crystal & symmetry & system & functional & remark & result & experimental value \\
\hline
Pd2In3 & P-3m1 & As substituting for In (6-fold site), 1 in 18 & r2SCAN meta-GGA & - & substitution energy 1.1 eV & - \\
Fe2CoNi3 & Cmmm & (010) facet, slab thickness = 5.2 Å & MACE-MPA-0 (machine-learned potential) & - & surface energy 2.4 J/m2 & - \\
C7NH3Se & P1 & - & PBEsol+D3(BJ) & doubtful: it includes the strain energy of another functional's geometry & formation energy 0.1 eV/atom & - \\
Y3Co & Pnma & (001) facet, slab thickness = 6.2 Å & HSE06 hybrid DFT & - & computed band gap 0.0 eV & bulk Y3Co (Pnma): band gap = 0 eV (a metal, no gap) \\
VMn3Te8 & - & two-dimensional crystal & GAM & - & work function 4.7 eV & - \\
α-Ti & - & Sr_Ti, 2.08% Sr-doped & optPBE-vdW & - & density of states within about 0.4 eV of the Fermi level 1.333 states/eV per atom & - \\
AuCu2Ag & P4/mmm & - & EAM (force field) & - & volume 15 Å³/atom & - \\
SrZnSn2 & P2_1/m & (010) facet, slab thickness = 13.5 Å & HISS & - & work function 3.9 eV & - \\
HfZr2 & P6/mmm & (10-10) facet, slab thickness = 12.9 Å & HISS & - & work function 3.2 eV & - \\
Fr2Pd3Te4 & Fmmm & Sr substituting for Fr, 1 in 8 & HSE06 hybrid DFT & doubtful: it includes the strain energy of another functional's geometry & substitution energy 0.4 eV & - \\
orthorhombic antiperovskite Sr3SiO & - & - & AM05 & - & computed band gap 0.3 eV & optical gap = 0.84 eV (from a Tauc plot for a direct gap, at room temperature, by diffuse reflectance, on a pressed powder) \\
AgCuAl2Te4 & I-42m & (100) facet, slab thickness = 15.2 Å & HSE06 hybrid DFT & - & mean distance to the nearest neighbour 2.591 Å; distance between the film's outermost nuclei 15.67 Å; shortest distance between two atoms 2.424 Å & - \\
PbO2 & Pnnm & S_O, 1 out of 16 & M08-HX & - & computed widest gap near the Fermi level 2.443 eV; computed gap between filled and empty levels 2.443 eV & undoped PbO2 (β, P42/mnm): optical gap = 1.7 eV \\
HfTiSnS6 & Cm & sheet, 3 layers & rVV10 & - & cleavage energy 0.4 J/m2 & - \\
Rh3Pt12Cu & P4/mmm & - & HSE06 hybrid DFT & - & formation energy 0.0 eV/atom & - \\
LaCu4Ga6 & P-6m2 & Pb substituting for Ga (12-fold site), 1 in 18 & HSE06 hybrid DFT & - & substitution energy 1.2 eV & - \\
Te4O6ClF3 & P1 & - & SevenNet-0+D3(BJ) (machine-learned potential) & - & bulk modulus 20 GPa & - \\
AgAuSn & F-43m & neutral V_Sn, supercell of 24 atoms & HSE12s & - & density of states within about 0.4 eV of the Fermi level 0.370 states/eV per atom & - \\
LiAuP2 & C2/m & (010) facet, slab thickness = 14.5 Å & DFT-LDA & - & work function 5.0 eV & - \\
InGa3Al2Sb6 & P2 & Ge_Ga (6-fold site), 1 out of 12 & r2SCAN meta-GGA & doubtful: the cells may differ in a second way, such as a distortion that only some of them made, so their differences needn't come from the stated change & density of states within about 0.4 eV of the Fermi level 0.355 states/eV per atom & - \\
TiAu & - & (100)-oriented slab, thickness ~14 Å, Pt replacing the outermost Au atoms & SOGGA & - & work function 4.3 eV & - \\
Sc2CuGa2 & P4/mbm & (100) facet, slab thickness = 12.9 Å & MS1 & - & computed band gap 0.0 eV & - \\
SrMg5 & P4/mmm & neutral V_Mg (site 2 of 3), in the magnesium-rich limit, using a cell of 54 atoms & DFT-LDA & doubtful: it includes the strain energy of another functional's geometry & formation energy 0.7 eV & - \\
CaTiIr2Ge & I-4m2 & (100) surface, 6.0 Å film & DFT-LDA & - & work function 4.1 eV & - \\